| formula | symmetry | case | observed | theory | remark | result |
|---|---|---|---|---|---|---|
| PtFe | Pm-3m | - | PtFe (P4/mmm): formation enthalpy -46 kJ/mol (high-temperature direct synthesis calorimetry) | DFT (LDA) | not the ground state | formation enthalpy 0.1 eV atom⁻¹ |
| TlReS4 | I41/amd | in the CsReS4 lattice | - | DFT-PBE | - | mean nearest-neighbour distance 2.441 Å; Tl-site bond length averaged over the 12 nearest neighbours 3.931 Å |
| WTi3O8 | Cmmm | - | - | HSEsol | - | calculated band gap 0.0 eV |
| body-centered cubic Ni | - | - | Ni (bcc, Im-3m): saturation moment per atom 0.52 μB (film, grown on GaAs(100), thickness up to 3.5 nm) | MS2 | - | magnetic moment per atom 0.6 μB/atom |
| rutile-type ZrO2 | P42/mnm | - | ZrO2 (phase not stated): formation enthalpy -1097 kJ/mol (298 K) | DFT-PBE | - | formation enthalpy -3.4 eV atom⁻¹ |
| TaIrCoNi | Pmmm | - | - | TPSS | - | formation enthalpy -0.4 eV atom⁻¹ |
| GaBNP | P-6m2 | +2.4% biaxial strain in the (0001) plane | - | PBE+D3(BJ) | - | mean atomic volume 16 Å³ per atom |
| GaAlSb2 | Cm | uniaxially strained by +2.4% along [100] | - | DFT-PBE | - | hole effective mass (harmonic mean over directions) 0.102 m_0 |
| IrPt2NiAl4 | Pmm2 | in the IrCo2NiAl4 lattice | - | DFT-PBEsol | - | mean nearest-neighbour distance 2.450 Å; Pt-site bond length averaged over the 8 nearest neighbours 2.532 Å |
| ScAlP2 | P3m1 | - | - | DFT-PBE | - | calculated band gap 1.7 eV |
| Nb8C5 | R-3m | - | - | SevenNet-l3i5 (machine-learned potential) | without LO-TO splitting | ω_max(Γ) 602 cm-1 |
| NiSi2 | Fm-3m | - | formation enthalpy -94.2 kJ/mol (298 K) | DFT-PBEsol | - | formation enthalpy -0.5 eV atom⁻¹ |
| rock salt CsI | - | biaxially strained by +3% in the (001) plane | - | LAK | - | lowest q = 0 optical phonon frequency ν_opt (minus sign if imaginary) 55.49 cm-1 |
| KNaCo4Se4 | C2/m | ε_biax = +1.5% in the (001) plane, all other strains zero | - | DFT-PBE | - | mean nearest-neighbour distance 2.548 Å; minimum first-shell distance around Co 2.341 Å; maximum distance from Co to its first-shell neighbors 2.366 Å |
| Pt8Ge3Si5 | Pm | biaxially strained by +1% in the (001) plane | - | DFT-PBEsol | - | length of lattice vector a 5.720 Å; unit-cell edge length b 3.661 Å; lattice constant c 11.89 Å; crystallographic density Dx 12.79 g/cc; mean nearest-neighbour distance 2.450 Å; minimum first-shell distance around Ge 2.492 Å |
| InGaPAs | R3m | +0.75% biaxial strain in the (0001) plane | - | PET-MAD-S 1.6 (machine-learned potential) | - | strain energy 1.106 meV per atom; half-trace of the in-plane stress tensor (compression negative) 0.963 GPa |
| RuCoAl2 | P4/mmm | P = 6 GPa | - | DFT-PBE | - | mean atomic volume 12 Å³ per atom |
| Bi2Se3 | - | sheet | - | DFT-PBE | - | ionization potential 6.0 eV |
| RuFe2Ni | P4/mmm | P = 5 GPa | - | MACE-MPA-0 (machine-learned potential) | - | mean atomic volume 12 Å³ per atom |
| Hf2N2O | P21/m | - | - | DFT-PBEsol | - | formation enthalpy -2.3 eV atom⁻¹ |
| Ti | P6/mmm | -0.5% uniaxial strain along [11-20] | - | DFT-PBE | without LO-TO splitting | ω_max(Γ) 219 cm-1 |
| MnVP2 | Pmn21 | uniaxially strained by -2% along [100] | - | RPBE | - | D(E) averaged from about 0.2 eV below to about 0.2 eV above EF 0.778 states/eV per atom |
| CuTe | - | 2D sheet, +4.5% in-plane biaxial strain | - | DFT-PBE | - | D(E) averaged from about 0.2 eV below to about 0.2 eV above EF 0.458 states/eV per atom; strain energy 21.48 meV per atom; average in-plane stress σ2D (+ tensile, − compressive) 2.165 N/m |
| Nb2W2S3Se5 | P3m1 | - | - | optB86b-vdW | - | D(E) averaged from about 0.4 eV below to about 0.4 eV above EF 0.371 states/eV per atom |